First-principles data

Calculations on the (110) surface plane of L10 FeNi (space group P4/mmm) (3.5 Å slab) with PBEsol yield a surface energy of 2.68 J/m2.
With optB86b-vdW, we obtain for a slab cut parallel to the (001) plane of NiAu (roughly 14 Å in thickness, outermost Au sites occupied by Cu) a work function of 4.55 eV.
With r2SCAN+rVV10, we obtain for trigonal CoNi2Ga6 (space group P-3m1) a density of states within about 0.4 eV of the Fermi level of 0.482 states/eV per atom.
With HSE06, we obtain for a slab cut parallel to the (100) plane of MgRh2Zn2 (with a thickness of about 14 Å, orientation given in the ordered crystal's own axes) a work function of 4.14 eV.
Calculations on the (001) surface plane of beta-RbSiH3 (13.2 Å slab) with r2SCAN yield a surface energy of 0.19 J/m2.
Calculations on the (110) surface plane of tetragonal ordered LaIn0.5Ga0.5 (space group P4/mmm) (5.4 Å slab) with PBEsol (remark: doubtful) yield a density of states within about 0.2 eV of the Fermi level of 0.796 states/eV per atom.
Calculations on the (001) surface of TiTaB3 (space group Cmcm) (10.7 Å film) with r2SCAN+SOC (remark: doubtful: it includes the strain energy of another functional's geometry) yield a surface energy of 3.83 J/m2.
Calculations on a neutral nickel self-interstitial in tetragonal Co5NiSe8 (space group I-4m2) (supercell size: 28 atoms) with HSE06 (remark: doubtful: the cells may be in different spin or electronic states, so their differences needn't come from the stated change) yield a density of states within about 0.4 eV of the Fermi level of 0.320 states/eV per atom.
With HSE06, we obtain for Sb substituting for Hf in HfZrO4 (space group I41md) (1 in 4) a computed widest gap near the Fermi level of 2.704 eV, a computed gap between filled and empty levels of 1.032 eV, a net spin moment of the cell of 1 μB and a largest spin moment on one atom of 0.206 μB.
With r2SCAN, we obtain for a neutral gold vacancy in tetragonal Rh5AuIn4 (space group P4/mmm) (40-atom supercell, referenced to the pure elements) a defect formation energy of 1.59 eV.
With HSE06, we obtain for α-Mg2C3 a lattice constant a of 5.265 Å, a lattice constant b of 6.399 Å, a lattice constant c of 3.720 Å, a density of 2.243 g/cm³, a mean distance to the nearest neighbour of 1.668 Å and a shortest distance between two atoms of 1.319 Å. In experiments on it, a = 5.279 Å (powder X-ray diffraction, on the paper's own axes) and the density is 2.21 g/cm³ (X-ray density).
With PBEsol, we obtain for the (110) surface plane of tetragonal ordered CoGa0.8Al0.2 (space group P4/mmm) (8.0 Å slab) a work function of 4.96 eV.